Simulation summary

crystal & space group & case & method & result & measured \\
\hline
LiSb$_3$Te$_2$ & P$\bar{3}$m1 & - & DFT-PBEsol & calculated least direct gap 0.28 eV & - \\
VCoB$_3$ & Cmcm & - & DFT-r2SCAN & volume 7.7 Å³ per atom & volume = 7.95 Å³/atom (diffraction) \\
Ba$_2$BiIrO$_6$ & C2/m & - & DFT-r2SCAN & volume 15.3 Å³ per atom & - \\
SrSc$_2$S$_4$ & Pnma & - & DFT-HSE06 & calculated band gap 2.32 eV & - \\
Zr$_2$Si$_3$ & Pmmn & (111) face & DFT-r2SCAN & work function 4.07 eV & - \\
Sr$_2$AlNbO$_6$ & Fm$\bar{3}$m & temperature: 300 & Boltzmann equation in the hybrid HSE06 & mean lattice thermal conductivity at 300 K by the Boltzmann equation in HSE06 9.38 W/(m K); lattice thermal conductivity in its worst direction at 300 K by the Boltzmann equation in HSE06 9.38 W/(m K); ratio of the best direction's lattice thermal conductivity to the worst's at 300 K by the Boltzmann equation in HSE06 1.00; mean width of the phonons, as a share of their frequency, at 300 K by the Boltzmann equation in HSE06 2.08 %; share of the lattice thermal conductivity that is tunnelling between modes at 300 K by the Boltzmann equation in HSE06 7.40 % & - \\
Ga$_4$SiO$_8$ & C2/m & - & DFT-r2SCAN & volume 10.4 Å³ per atom & - \\
CdIn$_2$SnP$_4$ & I$\bar{4}$ & temperature: 300 & Boltzmann equation in r²SCAN+rVV10 & mean lattice thermal conductivity in r2SCAN with dispersion forces at 300 K 25.2 W/(m K); lattice thermal conductivity in its worst direction at 300 K by the Boltzmann equation in r2SCAN 24.21 W/(m K); ratio of the best direction's lattice thermal conductivity to the worst's at 300 K by the Boltzmann equation in r2SCAN 1.06; mean width of the phonons, as a share of their frequency, at 300 K by the Boltzmann equation in r2SCAN 0.33 %; share of the lattice thermal conductivity that is tunnelling between modes at 300 K by the Boltzmann equation in r2SCAN 0.37 % & - \\
TiTa$_3$C$_2$N$_2$ & R$\bar{3}$m & - & phonons alone in r²SCAN, at 300 K & mean free path of electrons at 300 K in r2SCAN 1.9 nm & - \\
V$_2$SiO$_5$ & Fddd & (101) face & DFT-r2SCAN & surface energy 1.49 J/m² & - \\
BaGe$_2$As$_2$ & P4$_2$mc & temperature: 300, bands: hse06, carriers: electrons, doping: 19 & AMSET without the carriers' screening of phonons (r²SCAN's bands fitted to HSE06's, with spin-orbit coupling) & mobility of electrons at 300 K by AMSET 128 cm²/(V s); mobility of electrons at 300 K by AMSET along the second-best axis 154 cm²/(V s); share of polar phonons in the pure crystal's scattering of electrons at 300 K 99 %; rate at which polar phonons scatter electrons in the pure crystal at 300 K 43.4 per ps; mobility with 10¹⁹ electrons per cm³ at 300 K by AMSET 102 cm²/(V s); conductivity with 10¹⁹ electrons per cm³ at 300 K by AMSET 164 S/cm & - \\
SmTaO$_4$ & Cmc2$_1$ & - & DFT-r2SCAN & electronic permittivity 4.59; lowest optical vibration 61 cm⁻¹; highest vibration at Γ, with the longitudinal shift 882 cm⁻¹; largest principal refractive index 2.18; largest principal Born charge of Ta 7.76 e & - \\
RbLiMg$_7$Te$_6$Se$_2$ & P3m1 & - & HSEsol & static dielectric constant 5.4 & - \\
RhSnSbO6 & P42nm & - & GLLB-SC & calculated excess of the least direct gap over the band gap in GLLB-SC 0.00 eV & - \\
TaB & Pnma & - & DFT-r2SCAN & bulk modulus 301 GPa & TaB (Cmcm): bulk modulus = 302 GPa (compression measurement) \\
RbAu & Pm$\bar{3}$m & carriers: holes & full matrix elements in PBEsol, on HSE06's bands & hole mobility from full matrix elements 280 cm²/(V s) & - \\